Simulation summary

Compound & Space group & Case & Functional & Remark & Highest optical phonon frequency at Γ [cm^-1] & observed \\
\hline
Ga$_3$AlN$_4$ & P$\bar{4}$3m, no. 215 & under biaxial strain of +2.4% in the (001) plane & PBEsol & without LO-TO splitting & 678 & - \\
Bi$_2$S$_2$Se & Immm, no. 71 & - & PET-OMat-S+D3(BJ) (machine-learned potential) & without LO-TO splitting & 219 & - \\
Rb$_2$PdF$_3$Br & Amm2, no. 38 & - & r²SCAN & without LO-TO splitting & 506 & - \\
PtMnSe4 & P2/m & - & rVV10 & not the ground state; without LO-TO splitting & 247 & - \\
B2 NiMn & Pm-3m & +0.8% uniaxial strain along [110] & PET-OMat-S (machine-learned potential) & without LO-TO splitting & 244 & - \\
Sr$_2$Ag$_3$In & Cm, no. 8 & - & PBEsol & without LO-TO splitting & 145 & - \\
KBrCl2 & R-3m & on the lattice of RbBrCl2 & LDA & without LO-TO splitting & 281 & - \\
SnGeSe$_4$ & C2/m, no. 12 & under biaxial strain of +1.5% in the (100) plane & BEEF-vdW & without LO-TO splitting & 249 & - \\
Rh$_2$Ni$_3$ & I4/mmm, no. 139 & - & PET-OMat-S (machine-learned potential) & without LO-TO splitting & 254 & - \\
Lu$_4$Au$_3$Li & P4/mmm, no. 123 & - & HSE06 & without LO-TO splitting & 336 & - \\
Sn$_2$GeSi & Cm, no. 8 & - & PET-MAD-S 1.6 (machine-learned potential) & without LO-TO splitting & 249 & - \\
TaO2 & P-3m1 & - & rVV10 & without LO-TO splitting & 561 & - \\
Ti$_3$S$_3$SeTe$_2$ & P31m, no. 157 & - & rVV10 & without LO-TO splitting & 336 & - \\
TiGe$_2$O$_6$ & P$\bar{3}$1m, no. 162 & - & SevenNet-l3i5 (machine-learned potential) & without LO-TO splitting & 710 & - \\
TiMoC$_2$ & R3m, no. 160 & - & HSE06 & without LO-TO splitting & 766 & - \\
Sb$_2$O$_2$Te & I4/mmm, no. 139 & - & PBEsol & without LO-TO splitting & 372 & - \\
ZrV$_2$S$_2$Se$_4$ & C2, no. 5 & - & rVV10 & without LO-TO splitting & 322 & - \\
In$_2$BiSbS$_6$ & Pmn2$_1$, no. 31 & under biaxial strain of +1.5% in the (100) plane & PBEsol & without LO-TO splitting & 305 & - \\
LaPdP & P6$_3$/mmc, no. 194 & - & r²SCAN & without LO-TO splitting & 268 & - \\
Ti$_2$Pt$_2$Ni$_2$InAl & P$\bar{4}$m2, no. 115 & external pressure of 9 GPa & HSE06 & without LO-TO splitting & 348 & - \\
orthorhombic Ru2WNbTa2 & Cmmm & - & HSE06 & without LO-TO splitting & 243 & - \\
TaCoRh & C2/m, no. 12 & - & r²SCAN & without LO-TO splitting & 261 & - \\
BaCaZn$_2$Si$_2$ & P$\bar{3}$m1, no. 164 & fixed BaCaZn$_2$Ge$_2$ cell & HSE06 & without LO-TO splitting & 273 & - \\
LaInSi$_2$ & P$\bar{3}$m1, no. 164 & under biaxial strain of -3% in the (11$\bar{2}$0) plane & PBEsol & without LO-TO splitting & 339 & - \\
BaCoS$_2$O$_8$ & C2/m, no. 12 & - & PET-OMat-S (machine-learned potential) & without LO-TO splitting & 1152 & - \\
Nb$_8$Ag & I4/mmm, no. 139 & under biaxial strain of +0.5% in the (001) plane & PBEsol & without LO-TO splitting & 225 & - \\
Mn2B2Si & Cmmm & -2.4% biaxial strain in the (001) plane & LDA & without LO-TO splitting & 1037 & - \\
MgHgTe$_2$ & P$\bar{4}$m2, no. 115 & under biaxial strain of +1% in the (001) plane & r²SCAN & without LO-TO splitting & 245 & - \\
In3GaSbAs3 & Amm2 & +3.6% biaxial strain in the (100) plane & SG4 & without LO-TO splitting & 210 & - \\
c-indium sesquioxide & - & under biaxial strain of -1.5% in the (111) plane & PBEsol & without LO-TO splitting & 617 & unstrained In2O3 (cubic bixbyite, Ia-3): highest zone-centre phonon = 628 cm⁻¹ (powder, 300 K, Raman scattering) \\
Ti$_2$Ni$_3$ & C2/m, no. 12 & - & PBEsol & without LO-TO splitting & 299 & - \\
ZnAl$_3$ & P$\bar{6}$m2, no. 187 & - & r²SCAN & without LO-TO splitting & 303 & - \\